DFT results

With DFT-PBEsol, we obtain for Fe_Si (site 1 of 2) in keatite (SiO2) (P43212) (substitution level 1/12) a substitutional energy of 6.4 eV. Calculations on Cu3Co3Pt2 (C222) with DFT-PBEsol yield an electronic DOS in a window of about ±0.4 eV centered on the Fermi energy of 1.109 states/eV per atom, a spin polarisation in the vicinity of the Fermi level of -64.57 %, a Voigt–Reuss–Hill shear modulus of 79.23 GPa, a Young's modulus (Voigt–Reuss–Hill average) of 211.5 GPa, a largest normal-mode wavenumber at the simulation cell's Brillouin-zone center of 273.0 1/cm and a maximum spin magnetic moment on a single atom of 1.787 Bohr magnetons. With r2SCAN+D3(BJ)-ATM, we obtain for Ge substituting for Si in Pd4Si (Fdd2) (12.5% Ge) (remark: doubtful: the cells may differ in a second way, such as a distortion that only some of them made, so their differences needn't come from the stated change) an electronic DOS in a window of about ±0.4 eV centered on the Fermi energy of 0.430 states/eV per atom. With r2SCAN+SOC, we obtain for a neutral Zn vacancy in IrZnGa (P-62m) (27-atom cell, from the pure elements) (remark: doubtful: it includes the strain energy of another functional's geometry) an E_form of 1.4 eV. With optB88-vdW, we obtain for a (001)-oriented Ga2Pt4Sr surface (P42/mnm) (6.0 Å thick film) a WF of 4.1 eV. Calculations on neutral V_Te (site 2 of 2) in a sheet of ordered MoSe1.6Te0.4 (30 atoms/cell) with DFT-r2SCAN yield a vertical height h between the lowest and highest atoms of 3.749 Å, an average displacement of first-nearest-neighbor atoms away from the defect site of -0.015 Å and a largest displacement of a host atom of 0.168 Å. Calculations on BaPdGe2 (R-3m) with vdW-DF3-opt1 (remark: doubtful: it includes the strain energy of another functional's geometry) yield an E_f of -0.7 eV atom⁻¹. Calculations on MnFe3Al2B4 (Cm) with SevenNet-l3i5 (machine-learned potential) yield an atomic volume of 9 Å³/atom. With DFT-HSE06, we obtain for a (101)-oriented MnRaSbF surface (P4/nmm) (8.2 Å thick film) (remark: not the ground state) a theoretical electronic band gap of 0.0 eV. Calculations on a (110)-oriented film of HgGd (ca. 13 Å thick, outermost gadolinium exchanged for lutetium) with DFT-HSE06 yield a net magnetic moment μ of 2.4 μ_B/atom. Calculations on a (001) film of Pt2SnBi (about 15 Å thick ({10-10} on the underlying hexagonal axes), with As for the outermost Bi) with N12 yield a theoretical electronic band gap of 0.0 eV. Calculations on beta-Ti3Au (Pm-3n) with PBEsol+DMFT yield a largest screened d-shell local moment in the paramagnetic phase of 0.194 Bohr magnetons and a max. d-shell μ_inst of 1.666 Bohr magnetons. With HISS+SOC, we obtain for a (010)-oriented double perovskite TaYSr2O6 surface (5.9 Å thick film) a theoretical lowest direct bandgap of 5.048 eV. In the lab, bulk TaYSr2O6 (P21/c) shows an optical gap of 4.7 eV (at room temperature, from the onset of optical absorption). With TPSS, we obtain for Al_B in Ni2B (I4/mcm) (25% Al-doped) (remark: doubtful: the k-mesh, or the interpolation on it, may be too coarse) an electronic DOS in a window of about ±0.4 eV centered on the Fermi energy of 0.645 states/eV per atom. Calculations on neutral Ga_S (5-fold site) in Bi3GaAg3S8 (R-3m) (30-atom supercell, referenced to the pure elements) with DFT-HSE06 (remark: doubtful: it includes the strain energy of another functional's geometry) yield an E_form of 0.1 eV. With DFT-PBEsol, we obtain for neutral Mg_Fe in PtRhFeMg (F-43m) (32-atom supercell, referenced to the pure elements) an E_form of -1.5 eV. With PET-OMat-S+D3(BJ) (machine-learned potential), we obtain for neutral V_S (site 7 of 10) in PtSn2Zr2S10 (P3m1) (45-atom supercell, referenced to the pure elements) an E_form of 1.8 eV. Calculations on InNiCoHf (F-43m) with DFT-r2SCAN yield an atomic volume of 15 Å³/atom. With MACE-MPA-0 (machine-learned potential), we obtain for a (110)-oriented HgCe surface (Pm-3m) (8.0 Å thick film) a γ_surf of 0.7 J/m2. With DFT-r2SCAN, we obtain for OsSrO3 (C2/m) an electronic DOS in a window of about ±0.2 eV centered on the Fermi energy of 0.272 states/eV per atom. With WC, we obtain for a (100)-oriented NiSi2P3 surface (Imm2) (7.0 Å thick film) (remark: doubtful) a WF of 5.2 eV. With DFT-HSE06, we obtain for a (110)-oriented KCsSiH6 surface (F-43m) (11.4 Å thick film) a separation of the film's two opposite outermost atomic planes of 10.72 Å and a smallest interatomic separation of 1.585 Å. With DFT-r2SCAN, we obtain for a neutral Ge-on-Si antisite (site 2 of 5) in GeSi7 (Pmma) (32-atom cell, Si-rich) an E_form of 0.0 eV. With DFT-r2SCAN, we obtain for Cd_In (site 3 of 3) in In6NPAs4 (C2) (substitution level 1/24) a lattice parameter along the a axis of 5.904 Å, a b of 17.52 Å, a unit cell dimension c of 5.887 Å, a mean distance between the dopant and the closest atom of 2.276 Å and a relative change in volume per atom of -0.125 %. With DFT-PBEsol, we obtain for Sn2In2Ag (I4mm) an electronic DOS in a window of about ±0.2 eV centered on the Fermi energy of 0.453 states/eV per atom. Calculations on a (110)-oriented ZnTe surface (17.1 Å thick film) with optB86b-vdW yield an ionisation energy of 5.3 eV. When it is measured, the ionisation energy is 5.76 eV ((110) face). With DFT-r2SCAN, we obtain for La_Nb in A15 SnNb3 (substitution level 1/24) a lattice parameter along the a axis of 5.346 Å, a mean distance between the dopant and its 14 nearest neighbours of 3.204 Å and a relative change in volume per atom of 2.370 %. With DFT-HSE06, we obtain for Cu substituting for Ni (site 2 of 3) in Sr2Ni4Ga3Sn (C222) (1 in 12) an electronic DOS in a window of about ±0.4 eV centered on the Fermi energy of 0.406 states/eV per atom. With DFT-HSE06, we obtain for CoMn2S3O3 (Cm) (remark: doubtful: it includes the strain energy of another functional's geometry) an E_f of -0.7 eV atom⁻¹. With r2SCAN+D3(BJ), we obtain for a nanosheet of ReMoS3Se (Cm) (3 ML) an average nearest-neighbor distance ⟨dNN⟩ of 2.400 Å, a vertical height h between the lowest and highest atoms of 15.93 Å and an average interlayer spacing of 6.276 Å. Calculations on Au2MgCa (R-3m) with DFT-r2SCAN yield an E_f of -0.7 eV atom⁻¹. With DFT-PBEsol, we obtain for Mg_Ti (site 2 of 2) in V3TaTi4C4 (R3m) (substitution level 1/8) an electronic DOS in a window of about ±0.4 eV centered on the Fermi energy of 0.738 states/eV per atom.